DFT results

According to LDA, RuNi$_{3}$(100) surface (Pmmn) (8.2 Å film) (remark: doubtful: it includes the strain energy of another functional's geometry) has a surface energy σ of 2.52 J m-2.
At the SevenNet-l3i5+D3(BJ) (machine-learned potential) level, a neutral native Ag interstitial in Li$_{2}$AgCl$_{3}$ (Immm) (30-atom cell, from the pure elements) shows a formation energy of 1.80 eV.
At the PBE+D3(BJ) level, a 2D slab of vanadium disulfide (VS$_{2}$) (P$\bar{3}$m1) (4 layers) shows a cleaving energy of 0.64 J m-2.
According to PBE0@PBE, a 2D slab of 2H-tin disulfide (P$\bar{3}$m1) (3 layers) has a calculated lowest direct bandgap of 3.077 eV. In the lab, bulk SnS2 (CdI2 type (C6), P-3m1) shows a smallest direct gap of 2.88 eV (direct transition, optical absorption).
According to LDA, a Sn substitutional on In in a sheet of BiInS$_{3}$ (1 in 7) (remark: doubtful) has an E$_{vac}$ − E$_{CBM}$ of 5.36 eV.
At the MACE-MPA-0 (machine-learned potential) level, SrCu$_{2}$N$_{2}$ (P2/m) shows a lowest q = 0 optical phonon frequency ν$_{opt}$ (minus sign if imaginary) of 72.21 1/cm.
According to rSCAN, the (001) surface of beta-TaNO (P21/c) (5.1 Å film) has an ionization potential of 7.21 eV.
According to GGA-PBE, Sr2CuO3 (Immm) has a calculated E$_{g}$ of 0.00 eV. Experiment gives it an optical gap of 1.5 eV (roughly, the absorption edge, at an unstated temperature).
At the HSE06@PBE level, a 2D slab of tungsten disulfide (WS$_{2}$) (P6$_{3}$/mmc) (4 layers) shows a calculated E$_{g}$ of 1.53 eV. Experiment gives WS2 (P63/mmc) a band gap of 2.63 eV (monolayer, 300 K, localized electric force microscopy).
According to PET-OMat-S (machine-learned potential), NiCuIn(11$\bar{2}$0) surface (P3m1) (6.5 Å film) has a surface energy σ of 1.04 J m-2.
According to vdW-DF-cx, fcc titanium(111) surface (14.2 Å film) has a WF of 4.60 eV. Experiment gives Ti (P63/mmc) a work function of 4.3 eV (approximate value).
According to GGA-PBEsol, rocksalt hafnium nitride(001) surface (11.3 Å film) has a DOS near E$_{F}$ (about ±0.2 eV) of 0.319 states/eV per atom.
According to LDA, a (010) film of InI (about 12 Å thick, with K for the outermost In) has a calculated E$_{g}$ of 1.34 eV.
At the PW91 level, Al2PAs (R3m) shows an electron band mass of 0.32 m_e.
According to GGA-PBE, a neutral O vacancy (site 5 of 10) in Lu$_{4}$AlNbO$_{10}$ (Cc) (32-atom cell) has a largest displacement magnitude among host-lattice atoms of 0.931 angstrom.
At the PBE+D3(BJ) level, Bi$_{2}$Sb$_{2}$SeS$_{3}$Te$_{2}$ (Pm) shows an atomic volume of 27.7 Å^3/atom.